HSE06+D3 run on C8O4Se2 [Pnnm, no. 58], at 1 GPa finished: computed energy gap = 2.1 eV
DFT-r2SCAN run on BaAg2As2 [I4/mmm, no. 139], +1.6% uniaxial strain along [001], other dimensions held finished: avg. NN distance r_NN = 2.856 Å, minimum first-shell distance around Ba = 3.491 Å, longest Ba bond length in the first coordination shell = 3.661 Å
DFT-r2SCAN run on Rb2MgMnF6 [Fm-3m, no. 225], spins ferromagnetic finished: a-axis lattice constant = 8.275 Å, ρ = 4.269 g/cc, avg. NN distance r_NN = 2.202 Å
DFT-PBEsol run on AlSnO3 [P-31m] finished: volume per atom = 14 Å^3/atom
r2SCAN+rVV10 run on 1T-vanadium ditelluride, +1% uniaxial strain along [0001] finished: volume per atom = 26 Å^3/atom; vs measured: unstrained VTe2 (C2/m): volume 24.47 Å³/atom (diffraction)
SCAN run on TaNb3As4 [P21/m, no. 11], at 3 GPa finished: computed energy gap = 0.0 eV
DFT-PBEsol run on Zn7Al3 [C2/m, no. 12] finished: electronic density of states near the Fermi level (within about 0.2 eV) = 0.299 states/eV per atom
DFT-PBEsol run on TaNbB3 [Amm2, no. 38], +1.5% uniaxial strain along [010] finished: volume per atom = 10 Å^3/atom
DFT-HSE06 run on SrPbMo2O8 [I-4, no. 82], +1.6% uniaxial strain along [001] finished: computed direct gap E_g,dir = 4.747 eV, elastic strain energy = 0.700 meV per atom, tension-positive uniaxial stress = 1.113 GPa
DFT-r2SCAN run on MnFeZn4 [Immm, no. 71] finished: computed energy gap = 0.0 eV
MACE-MPA-0 (machine-learned potential) run on AgInSeTe [R3m, no. 160], -2.4% biaxial strain in the (0001) plane finished: volume per atom = 32 Å^3/atom
SevenNet-0 (machine-learned potential) run on La5Pb2O12 [C2/m, no. 12] finished: G_VRH = 38.00 GPa, Hill Young's modulus E_H = 102.1 GPa, Hill-averaged Poisson ratio = 0.344, polycrystalline P-wave velocity = 4.846 km s⁻¹, polycrystalline transverse sound velocity = 2.365 km s⁻¹, Debye temperature Θ_D from the average sound velocity = 309.2 K
DFT-PBEsol run on Ni4Cu5In3 [P3m1, no. 156] finished: electronic density of states near the Fermi level (within about 0.4 eV) = 0.508 states/eV per atom
MACE-MPA-0 (machine-learned potential) run on Ba2Ir3O8 [C2/m, no. 12] finished: formation energy from the elements = -1.6 eV per atom
DFT (LDA) run on mercury telluride (HgTe) [P63/mmc, no. 194] (remark: doubtful) finished: average v_F = 3.677 10⁵ m/s
DFT-r2SCAN run on ZrPtNi3Pd [Cc, no. 9] finished: ρ = 11.61 g/cc, avg. NN distance r_NN = 2.507 Å, a-axis lattice constant = 8.399 Å, unit cell dimension b = 4.923 Å, c = 8.361 Å, lattice angle β of the conventional cell = 109.7 degrees
PET-MAD-S 1.6 (machine-learned potential) run on LiLaPt2Al2 [P-3m1, no. 164] finished: frequency of the lowest Γ-point optical mode (negative values denote imaginary frequencies) = 62.27 cm-1
SCAN run on Mg2BeCd2HgSe6 [Pm, no. 6] finished: volume per atom = 26 Å^3/atom
DFT-HSE06 run on Sn3VS2Se6 [P3m1] finished: computed energy gap = 0.0 eV
DFT (LDA) run on HfVNi4 [Pmmn], on the lattice of VMoNi4 finished: electronic density of states near the Fermi level (within about 0.4 eV) = 0.795 states/eV per atom
DFT-r2SCAN run on Sn3PtS7Te [R3m, no. 160], +2% uniaxial strain along [0001] finished: volume per atom = 25 Å^3/atom
GW (G₀W₀@HSE06) run on tetragonal silver gallium sulfide, +1.6% biaxial strain in the (100) plane, other dimensions held finished: computed direct gap E_g,dir = 2.500 eV; vs measured: unstrained AgGaS2 (I-42d): band gap 2.7 eV (300 K, thermal gap)
WC run on YInGaN3 [Imm2] (remark: doubtful: it includes the strain energy of another functional's geometry) finished: formation energy from the elements = -0.7 eV per atom
AK13 run on NaAg3HfTe4 [P-43m], +2.4% uniaxial strain along [001], other dimensions held finished: m_e* = 1.76 m₀